formula	space group	case	method	remark	atomic volume [Å³ per atom]	measured
YZn2	Imma, orthorhombic	-	DFT-PBEsol	-	19.1	-
PtAu5	C2/m	at 4 GPa	DFT-r2SCAN	-	16.7	-
Ge3Se2Te	C2/c	-	DFT (LDA)	-	23.0	-
TaPt2Cu	I4/mmm, tetragonal	-	HISS	-	14.6	-
Zr2InS	R3m, rhombohedral	-	PET-MAD-S 1.6 (machine-learned potential)	doubtful: it relaxed to a cell whose proportions differ from the given one's by over 8%	20.6	-
cubic Laves phase YbCo2	-	+2% (001) biaxial strain	SevenNet-0 (machine-learned potential)	-	15.1	unstrained YbCo2 (Fd-3m): volume = 15.04 Å³/atom (diffraction)
Ba2Cd2As2O	I4/mmm, tetragonal	-	MACE-MPA-0 (machine-learned potential)	-	26.3	-
TiSi5C6	P3m1, trigonal	-	r²SCAN+D3(BJ)	-	10.7	-
HfTaCd	P4/nmm, tetragonal	-	DFT-HSE06	-	20.6	-
AuAlO2	Pna21, orthorhombic	-	OFR2	-	15.1	-
Pt3Cu	P4/mmm, tetragonal	-	DFT-PBEsol	-	14.1	-
SrCdBiF	P4/nmm	-1% uniaxial strain along [110]	DFT-PBEsol	-	23.8	-
CoCuSn8	C222, orthorhombic	-	SevenNet-l3i5 (machine-learned potential)	-	23.7	-
Cs2HgPbS4	C2, monoclinic	-	DFT-r2SCAN	-	33.6	-
CuAuIn2	P4/mmm	at 10 GPa	r²SCAN-L	-	17.6	-
MgTe (magnesium telluride)	Cmc21, orthorhombic	-	revTPSS	-	34.1	MgTe (P63mc): volume = 32.42 Å³/atom (diffraction)